DFT results

Q: What does PET-OMat-S (machine-learned potential) give for monoclinic Co2Nb3Si4W in C2?
A: The formation energy from the elements is -0.59 eV per atom.

Task: estimate the BEEF-vdW result for tetragonal GeLaMn in P4/nmm.
Answer: atomic volume 21.6 A^3/atom

Q: What does HSE06 give for rhombohedral CdCr2O6V in R3 (+3% uniaxial strain along [11-20])?
A: The magnetization M is 0.70 μ_B/atom.

Task: estimate the SCAN result for 1T-PtSe2 in P-3m1 (remark: doubtful: it includes the strain energy of another functional's geometry).
Answer: structural energy difference relative to the P21/c form -152.4 meV per atom

Task: estimate the r2SCAN result for Sc5RhPd4 in P4/mmm (+2% biaxial strain in the (100) plane, other dimensions held).
Answer: average nearest-neighbour interatomic distance 2.873 Å, smallest first-neighbour distance of rhodium 2.842 Å and longest Rh–X distance (X = first-shell neighbor) 2.842 Å

Task: estimate the r2SCAN result for tetragonal MgSe2Sn in P4/mmm (on the lattice of MgPbSe2).
Answer: average nearest-neighbour interatomic distance 2.941 Å and average of the 6 shortest interatomic distances from the Sn site 2.949 Å

Task: estimate the PET-OMAD-S (machine-learned potential) result for orthorhombic CSi6Sn3 in Imm2.
Answer: VRH shear modulus G 35.92 GPa, aggregate Young's modulus Y (VRH) 93.41 GPa, ν_H 0.300, Vickers hardness predicted by an empirical model 5.424 GPa, longitudinal acoustic velocity (polycrystalline average) 5.508 km/s and aggregate shear-wave velocity V_S 2.943 km/s

Task: estimate the HSE06 result for Ni3Co2 in Cmmm.
Answer: calculated band gap 0.00 eV

Task: estimate the HSEsol result for tetragonal CdTe2Zn in P-4m2 (+2% uniaxial strain along [110]).
Answer: calculated band gap 1.53 eV

Q: What does rev-vdW-DF2 give for fergusonite LuNbO4 (-2% uniaxial strain along [010])?
A: The calculated band gap is 3.64 eV.

Task: estimate the PET-OMAD-S (machine-learned potential) result for orthorhombic AuCs3Ge4 in Pmmn (-1.5% uniaxial strain along [010]).
Answer: atomic volume 34.7 A^3/atom
When unstrained AuCs3Ge4 (Pmmn) is measured, the volume is 35.69 Å³/atom (diffraction).

Task: estimate the SOGGA result for cubic FeRu7 in Fm-3m.
Answer: atomic volume 13.0 A^3/atom

Q: What does r2SCAN give for Pd8SeS in P-4 (+0.8% uniaxial strain along [100])?
A: The atomic volume is 15.4 A^3/atom.

Q: What does LDA give for trigonal Ca6I6O2S in P-31m?
A: The directionally averaged hole effective mass (harmonic mean) is 0.551 m0.

Task: estimate the PBEsol result for orthorhombic Ga4MgO8Zn in Amm2 (on the lattice of MgZnAl4O8).
Answer: strong optical absorption onset E_onset at 10 μm⁻¹ 4.804 eV, reflectivity R(λ = 589 nm) 12.38 %, optical constant n at 589 nm 2.086, absorption index k at 589 nm 0.000, optical constant n at 193 nm 2.440 and absorption index k at 193 nm 0.376
In experiments on unstrained Zn0.5Mg0.5Ga2O4 (alloy, spinel, Fd-3m), the refractive index is 2.013 (single crystal, at 300 nm, ellipsometry).

Task: estimate the r2SCAN result for rhombohedral AlInMgO6Sn in R3.
Answer: formation energy from the elements -2.45 eV per atom